DFT results

PET-OMAD-S (machine-learned potential) gives Cs2YAgCl6 (space group Fm-3m) (-1% biaxial strain in the (001) plane) a strain energy of 0.909 meV/atom and an average in-plane stress (σ_xx + σ_yy)/2 (tensile > 0) of -0.510 GPa. vdW-DF predicts that NaI₃ (space group I4/mmm) has an E_form of -0.95 eV per atom. PET-OMat-S (machine-learned potential) predicts that GeSi₅N₈ (space group Pm) (ε_biax = -0.75% in the (001) plane) has a strain energy of 1.669 meV/atom and an average in-plane stress (σ_xx + σ_yy)/2 (tensile > 0) of -3.277 GPa. GGA-PBEsol gives InGaZnO4 (space group R3m) (+3% uniaxial strain along [0001], other dimensions held) a strain energy of 7.583 meV/atom and a uniaxial stress (tension positive) of 7.205 GPa. PET-MAD-S 1.6 (machine-learned potential) predicts that CdB₄Ge (space group Pmmm) has a bulk modulus B of 128 GPa. AM05 gives AuCoMg (space group Amm2) (under an applied pressure of 5 GPa) a net magnetic moment μ of 0.46 μ_B/atom. When Ta2O5 (Pmmm) at ambient pressure is measured, the volume is 12.73 Å³/atom (diffraction). GGA-PBE gives Ta₂O₅ (space group Cmmm) (under an applied pressure of 5 GPa) a volume per atom of 13.8 Å³/atom. RPBE predicts that Al₂GaInN₄ (space group P4̄2m) has a volume per atom of 12.3 Å³/atom. MACE-MPA-0+D3(BJ) (machine-learned potential) predicts that Mg2ZrGeO6 (space group Pmm2) has an E_form of -2.51 eV per atom. DFT-LDA gives Cr₂HgS₄ (space group Fd3̄m) (remark: doubtful: it includes the strain energy of another functional's geometry) an E_form of -0.62 eV per atom. GGA-PBE predicts that Ti₂SrBaO₆ (space group P4/mmm) (ε_biax = +2.4% in the (100) plane, all other strains zero) (remark: doubtful) has a directionally averaged hole effective mass (harmonic mean) of 1.216 m0 and a strain energy of 15.80 meV/atom. LAK predicts that NiYGe₃ (space group Cmmm) has a volume per atom of 18.6 Å³/atom. GGA-PBEsol predicts that Ir₃NdB₂ (space group P6/mmm) has a volume per atom of 13.3 Å³/atom. r²SCAN gives Al₂ScLaO₆ (space group R32) a crystallographic density D_x of 5.405 g/cc, a mean nearest-neighbour distance of 1.962 Å, an a-axis lattice constant of 5.254 Å, a c lattice constant of 12.87 Å and an average distance from the Sc site to its 3 nearest neighbors of 2.113 Å. PET-OMat-S (machine-learned potential) gives CsCl-type SiRu (space group Pm3̄m) (ε_biax = +0.8% in the (001) plane) a strain energy of 2.718 meV/atom and an average in-plane stress (σ_xx + σ_yy)/2 (tensile > 0) of 4.284 GPa. r2SCAN+rVV10 predicts that KLaHf2O6 (space group Amm2) (remark: doubtful: it includes the strain energy of another functional's geometry) has an E_form of -3.60 eV per atom. GGA-PBEsol gives Li8HfO6 (space group R-3) (at 3 GPa) an a-axis lattice constant of 5.391 Å, a c lattice constant of 15.22 Å, a crystallographic density D_x of 4.292 g/cc, a mean nearest-neighbour distance of 1.905 Å, a minimum distance from Li to its nearest neighbors of 1.853 Å and a longest Li–neighbour distance in the first coordination sphere of 2.587 Å. GGA-PBEsol gives PtCo₂Nb (space group P4/mmm) a frequency of the lowest Γ-point optical mode (negative values denote imaginary frequencies) of 130.9 1/cm. GGA-PBE gives hexagonal ZrBaSe₃ (under an applied pressure of 1 GPa) a volume per atom of 28.4 Å³/atom. GGA-PBEsol gives Sc2AlBiO6 (space group R3) (R3 order with 38% unlike pairs) a crystallographic density D_x of 5.995 g/cc, a mean nearest-neighbour distance of 2.012 Å, an a-axis lattice constant of 5.367 Å and a c lattice constant of 28.11 Å. GFN1-xTB (tight binding) gives WC-type VN (space group P6̄m2) (uniaxially strained by +2% along [11̄00]) a frequency of the lowest Γ-point optical mode (negative values denote imaginary frequencies) of 367.8 1/cm. GGA-PBEsol gives CuNaTe (space group P4/nmm) a CBM effective mass of 0.08 m0. r²SCAN gives Nb₃Ta₂N₅ (space group P6̄m2) (ε_biax = -1.5% in the (0001) plane) a frequency of the lowest Γ-point optical mode (negative values denote imaginary frequencies) of 94.67 1/cm. As measured, PtSe2 (P-3m1) has a volume of 20.18 Å³/atom (diffraction). rev-vdW-DF2 predicts that 1T-PtSe₂ has a volume per atom of 21.4 Å³/atom. WC predicts that ZnAg₂SiSe₄ (space group C2) (C2-ordered) has a computed E_g of 0.00 eV. r2SCAN+D3(BJ) predicts that Al₂ScB₃N₆ (space group P6̄m2) has a N(E) within ~0.4 eV of E_F of 0.108 states/eV per atom. MACE-MPA-0 (machine-learned potential) gives Al₃GaO₆ (space group R3) (ε_biax = +1.5% in the (0001) plane, all other strains zero) a frequency of the lowest Γ-point optical mode (negative values denote imaginary frequencies) of 198.7 1/cm. GGA-PBE predicts that GaAlNP (space group P3m1) (on the lattice of GaAlNAs) has a mean nearest-neighbour distance of 2.111 Å and an average distance from the P site to its 4 nearest neighbors of 2.350 Å. SevenNet-0 (machine-learned potential) gives GeSi₇C₈ (space group P3m1) a single-crystal elastic constant C44 of 104.7 GPa, a Poisson's ratio (Voigt–Reuss–Hill average) of 0.253, an empirical Vickers hardness estimate of 18.08 GPa, a speed of sound (longitudinal, polycrystalline) of 10.11 km/s, a transverse elastic wave velocity in the polycrystal of 5.817 km/s and an elastic Debye temperature θ_D of 872.4 K. MACE-MPA-0 (machine-learned potential) predicts that Ag2Al2SeS3 (space group C2) (+3% biaxial strain in the (001) plane, other dimensions held) has a strain energy of 14.94 meV/atom and an average in-plane stress (σ_xx + σ_yy)/2 (tensile > 0) of 3.350 GPa. GGA-PBEsol predicts that Sc₃In₅N₈ (space group P4̄2m) (remark: doubtful) has a directionally averaged hole effective mass (harmonic mean) of 1.243 m0. GGA-PBEsol gives a freestanding sheet of GaSe (ε_biax = +0.75% in plane) an electron affinity of 3.88 eV.